Computed values

Crystal; Symmetry; System; Method; Remark; Theoretical bandgap energy [eV]; experiment
C9H8BrNTe; P-1, No. 2; -; CAM-B3LYP; -; 4.3; -
Hf2TiRu; P4/mmm, No. 123; +1.5% equibiaxial strain in (001); HSE06 hybrid DFT; -; 0.0; -
Pb4SO7; R3, No. 146; -; HSE06 hybrid DFT; -; 0.0; -
niobium(V) oxide; C2/m, No. 12; [100], [010] shear strain component = +3.38%; DD-r²SCANH; -; 5.1; unstrained Nb2O5 (amorphous): band gap 3.4 eV
CuMoSe3Te; Pm, No. 6; -; PBEsol+DMFT; -; 0.0; -
Ba4SbTe2I; Cmme, No. 67; -; HSE06 hybrid DFT; -; 0.9; -
TiPt4S3Se7; P3m1, No. 156; -; HSE06+D3(BJ); doubtful; 0.3; -
Ni2PdSn2; P3m1, No. 156; +1% equibiaxial strain in (0001); HSE06 hybrid DFT; -; 0.0; -
ZrHfSe2Te2; P2/m, No. 10; -; LDA (VWN); -; 0.0; -
Nb3V; Cmcm; -; r2SCAN meta-GGA; -; 0.0; -
LiGaSnSe4; C2, No. 5; -; r2SCAN meta-GGA; -; 1.9; -
TiMo2TaS8; P-6m2, No. 187; under uniaxial strain of +1.6% in the [1-100] direction, other dimensions fixed; GFN1-xTB (tight binding); doubtful: it relaxed to a cell whose proportions differ from the given one's by over 8%; 0.0; -
PbZn3SSe3; Pmm2; +1.5% uniaxial strain along [010]; MN12-SX; -; 1.4; -
MgZnGa4O8; Amm2, No. 38; constrained to the MgZnAl4O8 lattice; r2SCAN meta-GGA; -; 3.7; unstrained Zn0.5Mg0.5Ga2O4 (alloy, spinel, Fd-3m): optical gap 4.75 eV (single crystal, optical absorption)
Ti4NiGaN2; P-6m2, No. 187; -; LAK; -; 0.0; -
NiZnCl6; R-3, No. 148; -; HSE06 hybrid DFT; -; 1.3; -
niobium diphosphide; C2/m, No. 12; -1% equibiaxial strain in (010); DFT (PBEsol); -; 0.0; -
CoPtAuAgSn4; Cm; on the lattice of CoNiAuAgSn4; r2SCAN meta-GGA; -; 0.0; -
C4MnNSe5; C2/c, No. 15; -; HSE06+D3(BJ); -; 1.6; -
Fe2Si8As3P5; P1, No. 1; 53% unlike-species pairs, P1 ordering; HSE06 hybrid DFT; -; 1.8; -
HgZn3Se3Te; P3m1, No. 156; -; HISS; -; 0.5; -
cubic perovskite BaNpO3; -; -; r2SCAN meta-GGA; doubtful; 0.0; -
ScAl2BN4; P2/m, No. 10; constrained to the GaAl2BN4 lattice; WC; -; 1.4; -
SrAuSn3; I4mm, No. 107; -; HSE06 hybrid DFT; -; 0.0; -
C4H10N2S4; P2_1/c, No. 14; [010], [001] shear strain component = +3%; DD-RSH-CAM; -; 2.5; -
MoReS2Te2; Imm2, No. 44; +1.6% equibiaxial strain in (001), other strain components zero; DFT (PBEsol); -; 0.0; -
ZrW3S5Te3; P3m1, No. 156; -; SCAN+rVV10; -; 0.0; -
CoRh3Sb4S4; R3, No. 146; -; rSCAN; -; 0.9; -
Ca3Au2Cd2Sb4; P-3m1, No. 164; -; HSE06 hybrid DFT; -; 0.0; -
Cs2SnF2Br2Cl2; Fmmm; -; HSE06 hybrid DFT; -; 4.2; -
Li2Ni3As; R-3m, No. 166; -; DFT-LDA; -; 0.0; -
face-centered cubic gold; -; -1.2% uniaxial strain parallel to [110]; r²SCAN+D3(BJ); -; 0.0; unstrained Au (Fm-3m): band gap 0 eV (a metal, no gap)